DFT results

| Crystal | Symmetry | Case | Method | Remark | Result | expt. |
|---|---|---|---|---|---|---|
| A-La$_{2}$O$_{3}$ | - | -1% biaxial strain parallel to (0001) | PBE | - | average ε$_{∞}$ 4.781 | unstrained La2O3 (P-3m1): electronic permittivity = 4 (refractive index squared) |
| B2 IrAl | Pm-3m | - | PBE | - | incompressibility 230 GPa | - |
| Co-Fe compound CoFe | R-3m | CuPt-type input structure | PBE | - | magnetization M 2.1 Bohr magnetons per atom | CoFe (CuZn type, Pm-3m): saturation moment per atom = 2.35 μB (0 K, ordered state) |
| Ba$_{2}$CoSi$_{2}$O$_{7}$ | P-42$_{1}$m | [110]–[001] shear strain: +4.5% | PBEsol | - | largest atomic spin magnetic moment 2.541 μB; strain energy per atom 4.018 meV/atom; shearing stress 1.880 GPa | - |
| Pb$_{2}$SSe | R-3m | at 2 gigapascals | HSE06 | - | calculated direct band gap 0.583 eV | PbS0.5Se0.5 (alloy, Fm-3m) at ambient pressure: band gap = 0.33 eV (300 K) |
| LaAlO$_{3}$ (lanthanum aluminum oxide) | Imma | ε$_{biax}$ = +3.6% in the (001) plane, all other strains zero | PBE | - | strain energy per atom 35.45 meV/atom; average in-plane normal stress (+ tensile, − compressive) 12.94 GPa | - |
| PtSi (platinum silicide) | F-43m | - | LDA (VWN) | - | average DOS within approximately ±0.2 eV of the Fermi level 0.402 states/eV per atom; ⟨v$_{F}$⟩ 9.571 10⁵ m/s | - |
| MnGa$_{2}$SiO$_{6}$ | P-6m2 | at 6 gigapascals | PET-OMat-S (machine-learned potential) | - | average volume per atom 11 Å3/atom | - |
| InGa$_{4}$BN$_{6}$ | P3m1 | - | MACE-MPA-0 (machine-learned potential) | - | average volume per atom 11 Å3/atom | - |
| La$_{2}$TiMnO$_{6}$ (lanthanum titanium manganese oxide) | Fm-3m | - | LDA | - | magnetization M 0.1 Bohr magnetons per atom | - |
| Ga2SbCl | P-6m2 | - | LDA | - | calculated E$_{g}$ 0.0 eV | - |
| Ba$_{2}$LaAg$_{5}$Se$_{6}$ (barium lanthanum silver selenide) | C2/m | - | PBEsol | - | average volume per atom 25 Å3/atom | - |
| γ′-Fe$_{3}$PdN | - | - | PBEsol | - | cell parameter a 3.799 Å; ρ$_{calc}$ 8.719 g cm⁻³; average nearest-neighbor distance 2.057 Å; d$_{min}$(Fe–first shell) 1.900 Å; longest Fe–X distance (X = first-shell neighbor) 1.900 Å | a = 3.866 Å (perovskite-like, M on 1a corner site) |
| Ag5Zn8 | I-43m | +3% uniaxial strain along [111], other dimensions held | PBEsol | - | average nearest-neighbor distance 2.651 Å; d$_{min}$(Zn–first shell) 2.626 Å; longest Zn–X distance (X = first-shell neighbor) 3.029 Å | - |
| SnAl$_{2}$HfO$_{6}$ (tin aluminum hafnium oxide) | P4/mmm | - | MACE-MPA-0+D3(BJ) (machine-learned potential) | without LO-TO splitting | highest optical phonon frequency at Γ 875 cm⁻¹ | - |
| Ta-Nb-Ru compound Ta$_{3}$Nb$_{4}$Ru$_{7}$ | P4mm | +0.75% biaxial strain parallel to (001) | PBEsol | - | average DOS within approximately ±0.4 eV of the Fermi level 0.939 states/eV per atom | - |
| CrTiN2 | P4/mmm | +3.6% uniaxial strain along [001] | PBEsol | - | cell parameter a 2.924 Å; unit-cell edge length c 4.281 Å; ρ$_{calc}$ 5.800 g cm⁻³; average nearest-neighbor distance 2.068 Å; d$_{min}$(Ti–first shell) 2.068 Å; longest Ti–X distance (X = first-shell neighbor) 2.140 Å | - |
| cubic perovskite NdAlO3 | Pm-3m | - | PBEsol | not the ground state | average volume per atom 10 Å3/atom | NdAlO3 (R-3c): volume = 10.69 Å³/atom (diffraction) |
| SbVSe$_{2}$Te$_{2}$ | P2/m | - | r2SCAN | doubtful: it includes the strain energy of another functional's geometry | enthalpy of formation -0.4 eV atom⁻¹ | - |
| cubic GdNiSb | - | - | PBEsol | - | incompressibility 97 GPa | - |
| Ag$_{4}$GeSiSb$_{4}$ | Amm2 | - | PBE | - | average volume per atom 25 Å3/atom | - |
| Pb$_{2}$HfSnO$_{6}$ (lead hafnium tin oxide) | I4mm | - | SevenNet-0 (machine-learned potential) | - | average volume per atom 14 Å3/atom | - |
| In5P4As | R3m | - | PBEsol | without LO-TO splitting | highest optical phonon frequency at Γ 326 cm⁻¹ | - |
| Sr$_{2}$ZrTiO$_{6}$ (strontium zirconium titanium oxide) | P4/mmm | P4/mmm atomic arrangement with 33% mixed pairs | PBEsol | - | total-energy difference E − E(ordered Fm-3m) 22.57 meV/atom | - |